At the r2SCAN meta-GGA level, Br6 Cd1 Cr1 In1 (space group P312) shows a magnetic moment of 0.33 Bohr magnetons per atom.
According to DFT (PBEsol), AuGe4 (space group Ccce) (+2.4% biaxial strain in the (010) plane) has a DOS within ~0.2 eV of EF of 0.360 states/eV per atom, an energy difference ΔE with respect to the unstrained lattice of 5.650 meV/atom and an average in-plane stress (tensile positive) of 1.700 GPa.
According to DFT (PBEsol), Fe3 Sn2 (space group R3̄m) (P = 4.5 GPa) has a magnetic moment of 1.17 Bohr magnetons per atom. In experiments on Fe3 Sn2 (R-3m), the net moment is 1.26 μB/atom (roughly, at 5 K, by magnetometry, on a single crystal).
According to r2SCAN meta-GGA, ordered MgMo₀.₇₅W₀.₂₅N₂ (space group Imm2) (biaxial ε∥ = -3%, (001) plane) has a d_max from N to its first coordination shell of 2.147 Å and a lattice strain Δd/d0 of the (001) planes of 1.451 %.